Q: What does GGA-PBE give for ZrSi<sub>5</sub>C<sub>6</sub> (space group P3m1) (remark: doubtful)?
A: The ε<sub>∞</sub> (isotropic average) is 10.60 and the n<sub>avg</sub> (long-wavelength limit, mean over directions) is 3.255.

Q: What does GGA-PBEsol give for Mn2AuAl (space group Pmmm) (-0.75% biaxial strain in the (001) plane)?
A: The atomic volume is 13.9 Å3/atom.

Q: What does MACE-MPA-0 (machine-learned potential) give for InScO<sub>3</sub> (space group R3c)?
A: The atomic volume is 12.6 Å3/atom.

Task: estimate the TPSS result for HfWO<sub>5</sub> (space group Pmn2<sub>1</sub>) (at 16 GPa).
Answer: average electron effective mass 0.60 mₑ

In experiments on unstrained TiC (Fm-3m), the volume is 10.13 Å³/atom (diffraction).
Task: estimate the MEAM (force field) result for rock salt titanium(IV) carbide (-2% uniaxial strain along [001]).
Answer: atomic volume 10.6 Å3/atom

Q: What does MACE-MPA-0 (machine-learned potential) give for TaSiC<sub>2</sub> (space group P6<sub>3</sub>mc) (remark: without LO-TO splitting)?
A: The top zone-centre optical mode is 611 cm-1.

Q: What does r²SCAN give for In<sub>2</sub>GaP<sub>3</sub> (space group P3m1)?
A: The unit-cell edge length a is 4.069 Å, the c is 20.02 Å, the ρ is 4.540 g/cc and the nearest-neighbor distance averaged over all atoms is 2.463 Å.

Q: What does r²SCAN give for ordered Zr<sub>0.2</sub>Ti<sub>0.8</sub>N (space group Immm) (+1% biaxial strain in the (001) plane)?
A: The unit-cell edge length a is 3.081 Å, the b-axis lattice constant is 4.379 Å, the c is 15.17 Å, the ρ is 5.724 g/cc, the nearest-neighbor distance averaged over all atoms is 2.135 Å and the smallest first-neighbour distance of nitrogen is 2.119 Å.